Simulation summary

- ZnTe in F-43m, +2.25% shear strain between [110] and [001]: DD-r2SCANH calculated energy band gap 2.31 eV; vs experiment: unstrained ZnTe (cubic, F-43m): band gap = 2.25 eV (300 K)
- KPd2P2 in I4/mmm, #139: HISS calculated energy band gap 0.00 eV
- CdSiN2 in I-42d, #122, at 5 GPa: vdW-DF calculated energy band gap 1.82 eV
- LaPtGe3 in I4mm, +1.5% uniaxial strain along [001]: MGGAC calculated energy band gap 0.00 eV
- Na3BiS4 in I-42m, #121: GW (G₀W₀@r2SCAN) calculated energy band gap 3.16 eV
- InAlB2N4 in Pm, #6, -0.75% uniaxial strain along [001]: HSE06 calculated energy band gap 3.57 eV
- Ag2PtPd in P4/mmm, #123: r2SCAN+rVV10 calculated energy band gap 0.00 eV
- CsAg2RhCl6 in R-3, #148: HSE06 calculated energy band gap 3.14 eV
- Mg3ZnO4 in P4/mmm, #123, -4.5% uniaxial strain along [100]: B1WC calculated energy band gap 4.16 eV
- SrZrSO6 in P312: HSE06 calculated energy band gap 3.96 eV
- CuCrO2 in Cmcm, #63, -1.5% uniaxial strain along [100]: B3PW91 (remark: doubtful: the step to a band edge, which was taken from another method's bands, may not hold here) calculated energy band gap 3.43 eV; vs experiment: unstrained CuCrO2 (R-3m): band gap = 3.2 eV
- BaSrCdP2 in Cmc2_1, #36, on the lattice of BaSrZnP2: r2SCAN calculated energy band gap 1.27 eV
- MgMnCo2 in P4/mmm, #123, -0.75% biaxial strain in the (001) plane: PBEsol+DMFT calculated energy band gap 0.00 eV
- Hf3ZrSe8 in P-3m1, #164: SOGGA calculated energy band gap 0.31 eV
- Y3AsTe2 in P-3m1: HISS+SOC calculated energy band gap 0.00 eV
- Y2CoPtC in P4/mmm, #123: r2SCAN calculated energy band gap 0.00 eV
- RbK2F3 in Immm: HISS calculated energy band gap 8.22 eV
- BaZn in P4/mmm, #123: HSE06 calculated energy band gap 0.00 eV
- V2Ni in Fmmm, #69, +2% biaxial strain in the (010) plane, other dimensions held: HSE06 calculated energy band gap 0.00 eV
- PdTe in P4_2/mmc, #131: r2SCAN calculated energy band gap 0.00 eV; vs experiment: PdTe (P63/mmc): band gap = 0 eV (a metal, no gap)
- PtSe in P4_2/mmc, #131: HSE06 calculated energy band gap 1.00 eV
- NiVP2 in P6_3/mmc, #194: r2SCAN calculated energy band gap 0.00 eV
- HgF2 in Pnma, #62: DD-RSH-CAM calculated energy band gap 5.07 eV
- chalcopyrite MgSiAs2 in I-42d, #122, +1.6% biaxial strain in the (100) plane, other dimensions held: HSE06 calculated energy band gap 1.93 eV; vs experiment: unstrained MgSiAs2 (I-42d): band gap = 1.83 eV